DFT results

compound; space group; system; theory; remark; result; experiment
MoRu; P4/mmm; -; revPBE; -; computed energy band gap 0.00 eV; Mo0.5Ru0.5 (alloy): band gap = 0 eV (a metal, no gap)
InAlN2; P3m1; -; GGA-PBEsol; -; "ρ 5.460 g/cm3; nearest-neighbor distance averaged over all atoms 1.966 Å; a-axis length 3.312 Å; c-axis length 16.30 Å; mean bond length between the In site and its 4 nearest neighbours 2.113 Å"; -
Ga2TeSe; P3m1; biaxial ε_∥ = -0.8%, (0001) plane; PBE+D3(BJ); -; out-of-plane strain normal to (0001) 0.554 %; -
cubic NbC; -; -; r2SCAN+rVV10; -; "density of states within about 0.2 eV of the Fermi energy 0.360 states/eV per atom; mean Fermi velocity ⟨v_F⟩ 8.311 10⁵ m/s"; -
cubic Cs3Sb; Fm-3m; -1.2% uniaxial strain along [110]; GGA-PBEsol; -; "strain energy per atom 0.260 meV/atom; uniaxial stress (+ tensile, − compressive) -0.143 GPa"; -
Ge7C; P3m1; -; DFT-LDA; without LO-TO splitting; highest phonon wavenumber at q = 0 (without LO–TO splitting) 645 cm^-1; -
Si5Ge3; P-43m; under uniaxial strain of -2.25% in the [110] direction; GGA-PBEsol; without LO-TO splitting; highest phonon wavenumber at q = 0 (without LO–TO splitting) 477 cm^-1; -
GaAlN2; P3m1; -; rSCAN; -; atomic volume 11.1 Å^3/atom; -
CsY2CAs; P4mm; -; WC; doubtful; hole effective mass (harmonic mean over directions) 0.662 m₀; -
L12 HfAl3; -; -; GGA-PBEsol; -; "ν_VRH 0.244; longitudinal acoustic velocity (polycrystalline average) 5.608 km s⁻¹; transverse wave speed c_T in a polycrystalline solid 3.264 km s⁻¹; Debye temperature from elastic constants 421.3 K"; -
marcasite-type RuTe2; Pnnm; +1.2% uniaxial strain along [100]; GGA-PBE; -; atomic volume 23.8 Å^3/atom; unstrained RuTe2 (Pnnm): volume = 22.66 Å³/atom (diffraction)
MgZn4O5; C2/m; under uniaxial strain of +0.75% in the [001] direction; PET-OMAD-S (machine-learned potential); -; atomic volume 9.7 Å^3/atom; -